DFT results

PBEsol gives C4 Hf5 O1 (Immm, orthorhombic) an elastic Debye temperature of 534.0 K.
r2SCAN predicts that GaAlBP3 (Cm) (on the lattice of GaAlBAs3) has a transverse speed of sound in a polycrystal of 4.599 km/s and an elastic Debye temperature of 557.1 K.
r2SCAN predicts that Al2 C2 Cr3 Nb1 (P3m1, trigonal) has an energy of formation of -0.17 eV/atom.
LDA predicts that C3H7NO2Te (P212121, orthorhombic) (remark: doubtful: it includes the strain energy of another functional's geometry) has an energy of formation of -0.51 eV/atom.
MACE-MPA-0 (machine-learned potential) gives As2 Cu2 Y1 (P-3m1, trigonal) (remark: without LO-TO splitting) a top optical phonon of 190 cm-1.
r2SCAN gives In1 Ni3 (P63/mmc, hexagonal) (at 12 GPa) a lattice constant a of 5.173 Å, a lattice constant c of 4.113 Å, a density of 10.13 g/cm³, a mean distance to the nearest neighbour of 2.478 Å, a shortest distance from Ni to its first shell of neighbours of 2.442 Å and a longest distance from Ni to its first shell of neighbours of 2.732 Å. In experiments on In1 Ni3 (Ni3Sn type, P63/mmc) at ambient pressure, a = 5.32 Å.
rSCAN gives C40 chromium disilicide (P6222, hexagonal) (-1% uniaxial strain along [0001]) a computed band gap of 0.50 eV. As measured, unstrained CrSi2 (C40, P6222) has a band gap of 0.35 eV (thermal gap, resistivity and Hall effect).
r²SCAN+rVV10 gives TiSn2S2Se4 (P3m1) (at 3 GPa) a median energy of the optical transitions of 3.302 eV.
PBEsol gives Co1 Cu10 Fe1 Pd4 (C2/m, monoclinic) (on the lattice of FeCoPd4Ni10) a mean distance to the nearest neighbour of 2.457 Å and a mean distance from the Cu site to its first shell of neighbours of 2.498 Å.
r2SCAN gives Au8 Nb1 W1 (P4/m, tetragonal) an energy of formation of 0.21 eV/atom.
HSE06 predicts that In2GaAlN4 (Amm2) (-1% uniaxial strain along [100]) has a computed smallest direct gap of 1.860 eV, a median energy of the optical transitions of 8.111 eV, an energy relative to the unstrained cell of 0.976 meV/atom and a uniaxial stress, positive in tension of -2.334 GPa.
SCAN gives Be1 Cd2 S1 Se2 (Cm, monoclinic) a computed smallest direct gap of 1.688 eV.
HSE03 predicts that ordered AlP0.8Sb0.2 (R3m, rhombohedral) (+0.75% uniaxial strain along [0001]) has a computed band gap of 0.37 eV.
PBEsol gives RbNaRhF6 (P312) a density of states within about 0.2 eV of the Fermi level of 0.901 states/eV per atom, a spin polarisation near the Fermi level of -99.12 %, a shear modulus (Hill average) of 8.99 GPa, a Young's modulus (Hill average) of 23.79 GPa, an elastic constant C11 of 37.45 GPa and an elastic constant C12 of 20.79 GPa.
EAM (force field) predicts that Co5Pd2Ni5 (C2/m) has a shear modulus (Hill average) of 62.17 GPa, a Young's modulus (Hill average) of 166.0 GPa, a Poisson's ratio (Hill average) of 0.335, a longitudinal speed of sound in a polycrystal of 5.158 km/s, a transverse speed of sound in a polycrystal of 2.569 km/s and an elastic Debye temperature of 377.3 K.
HSE06 gives Al1 C1 Sc2 Sn1 (P4/mmm, tetragonal) (remark: doubtful: it includes the strain energy of another functional's geometry) an energy of formation of -0.61 eV/atom.
r²SCAN+SOC predicts that C6 F2 N4 S2 (P21/c, monoclinic) (at 6 GPa) has a hole mass (harmonic mean over directions) of 2.273 m_e.
r²SCAN+D3(BJ) predicts that P1 Sc5 Te4 (Immm, orthorhombic) has a volume of 23.6 Å³/atom.
PBEsol gives Ge2 Pb1 Si1 (Pmm2, orthorhombic) (+0.75% biaxial strain in the (001) plane) a volume of 26.3 Å³/atom.
MACE-MPA-0 (machine-learned potential) predicts that simple hexagonal Si (P6/mmm) (started as P6/mmm) has a volume of 15.0 Å³/atom. When Si (Fd-3m) is measured, the volume is 20.02 Å³/atom (298 K, diffraction).
SevenNet-l3i5 (machine-learned potential) predicts that AlCrRh4Ga2 (P4/mmm) has a volume of 13.9 Å³/atom.
PBEsol gives Cl6 Fr2 K1 Sc1 (Fm-3m, cubic) a volume of 32.0 Å³/atom.
r²SCAN+D3(BJ) gives Ti2N2O (P-3m1) an energy of formation of -2.00 eV/atom.
r²SCAN+SOC gives MnC18N5H16O4 (P-1) (+3% uniaxial strain along [001]) (remark: doubtful) a hole mass (harmonic mean over directions) of 1.444 m_e.
MACE-MPA-0 (machine-learned potential) predicts that Cu7 Pt2 (Immm, orthorhombic) has a lowest optical phonon at the zone centre (negative if imaginary) of 43.74 cm⁻¹.
r2SCAN gives Rh4CuAl3 (R-3m) (+1% uniaxial strain along [1-100], other dimensions held) a computed band gap of 0.00 eV.
SevenNet-l3i5 (machine-learned potential) gives Ca3 O9 Ti2 Zr1 (P-3m1, trigonal) a lowest optical phonon at the zone centre (negative if imaginary) of -183.3 cm⁻¹.
OFR2 gives AsAl3N2P2 (P3m1) a volume of 15.7 Å³/atom.
PET-OMat-S (machine-learned potential) predicts that Mn4 Sm2 Sn4 Y1 (Immm, orthorhombic) has a bulk modulus of 60 GPa.
PBEsol gives Se5 Sn1 Te3 W3 (P3m1, trigonal) (remark: doubtful: it includes the strain energy of another functional's geometry) an energy of formation of -0.04 eV/atom.
r2SCAN gives Au1 In1 Pd1 (I4mm, tetragonal) a volume of 17.7 Å³/atom.
M06-SX predicts that PtPdGeSi (P4mm) has a density of states within about 0.2 eV of the Fermi level of 0.124 states/eV per atom.